Calculated properties

C4BiSbO6 (space group Cm, monoclinic) by r2SCAN+D3(BJ) -> average volume per atom 13.4 Å^3/atom
SbTeO (space group I4/mmm, tetragonal) by SevenNet-0 (machine-learned potential) (remark: doubtful: it relaxed to a cell whose proportions differ from the given one's by over 8%) -> average volume per atom 23.5 Å^3/atom
TiPd (space group P4/nmm, tetragonal) by optB88-vdW -> average volume per atom 15.8 Å^3/atom; vs measured: TiPd (Pm-3m): volume 16.08 Å³/atom (diffraction)
SnSi4Ge2C (space group Cm), -1.5% biaxial strain in the (001) plane by PET-OMat-S (machine-learned potential) -> average volume per atom 19.2 Å^3/atom
Rb2HOCl (space group P21/m) by DFT (r2SCAN) -> average volume per atom 24.2 Å^3/atom
MoPt2Se4Te2 (space group P-3m1) by r2SCAN+rVV10 -> average volume per atom 22.7 Å^3/atom
CuCrO2 (space group Cmcm, orthorhombic), at 4.5 GPa by MACE-MPA-0+D3(BJ) (machine-learned potential) (remark: doubtful: it relaxed to a cell whose proportions differ from the given one's by over 8%) -> average volume per atom 10.9 Å^3/atom; vs measured: CuCrO2 (R-3m) at ambient pressure: volume 10.91 Å³/atom (diffraction)
CsIn4Cl5 (space group I4/m) by PET-OMAD-S (machine-learned potential) -> average volume per atom 32.8 Å^3/atom
InGaAsSb (space group Pmm2, orthorhombic) by DFT-LDA -> average volume per atom 27.7 Å^3/atom
NbFe4Pd (space group F-43m, cubic) by OFR2 -> average volume per atom 12.4 Å^3/atom
TiS2 (space group P42/mnm) by SCAN+rVV10 -> average volume per atom 19.5 Å^3/atom; vs measured: TiS2 (C2/m): volume 39.12 Å³/atom (diffraction)
Cu2ZnSiS3Te (space group Cm) by hybrid DFT (HSE06) -> average volume per atom 20.2 Å^3/atom
SrCaZrPbO6 (space group R3, rhombohedral) by MS-PBEl -> average volume per atom 14.5 Å^3/atom
CoAlGe (space group P4/nmm, tetragonal) by hybrid DFT (HSE06) -> average volume per atom 14.2 Å^3/atom
ScAu2Zn (space group Fm-3m, cubic) by hybrid DFT (HSE06) -> average volume per atom 17.6 Å^3/atom
W2Nb (space group Cmcm), -1.2% biaxial strain in the (100) plane by hybrid DFT (HSE06) -> average volume per atom 16.1 Å^3/atom
Cd3Sn3BiAs2Sb3 (space group Cm, monoclinic) by rev-vdW-DF2 -> average volume per atom 34.6 Å^3/atom
AgTaCl6 (space group R-3, rhombohedral), at 0.5 GPa by HISS -> average volume per atom 25.4 Å^3/atom
ScTiSi (space group P4/nmm, tetragonal) by DFT (r2SCAN) -> average volume per atom 18.1 Å^3/atom
ordered P2Se0.25S0.75 (space group P1, triclinic) by r2SCAN+D3(BJ) -> average volume per atom 22.4 Å^3/atom
Cd6TeS4Se (space group Cm, monoclinic) by DFT (r2SCAN) -> average volume per atom 27.4 Å^3/atom
CdZn3S3Se (space group R3m, rhombohedral) by SOGGA -> average volume per atom 21.1 Å^3/atom
TiRuO3 (space group R-3) by hybrid DFT (HSE06) -> average volume per atom 10.3 Å^3/atom
La2AuCu (space group Pm) by SG4 -> average volume per atom 25.3 Å^3/atom
In2AlBAs4 (space group Amm2) by vdW-DF3-opt1 -> average volume per atom 22.7 Å^3/atom
Cd5HgZn2Se8 (space group P3m1) by Stillinger-Weber (force field) -> average volume per atom 26.4 Å^3/atom
NaLi2SeCl (space group I4mm, tetragonal) by DFT (r2SCAN) -> average volume per atom 22.5 Å^3/atom
8H-ZnS (space group P63mc, hexagonal) by r2SCAN+D4 -> average volume per atom 19.4 Å^3/atom; vs measured: volume 19.71 Å³/atom (8-layer polytype, diffraction)
PtPdNi4 (space group F-43m, cubic) by mBEEF (remark: doubtful: the cell isn't fully relaxed) -> average volume per atom 11.9 Å^3/atom
Mg3Au2Ag (space group P4/mmm, tetragonal) by DFT (PBEsol) -> average volume per atom 17.4 Å^3/atom
ZnSc2In (space group Pmmm, orthorhombic) by MS-B86bl -> average volume per atom 20.7 Å^3/atom
Cu2MnSiS3Te (space group Cm, monoclinic) by DFT (r2SCAN) (remark: not the ground state) -> average volume per atom 20.3 Å^3/atom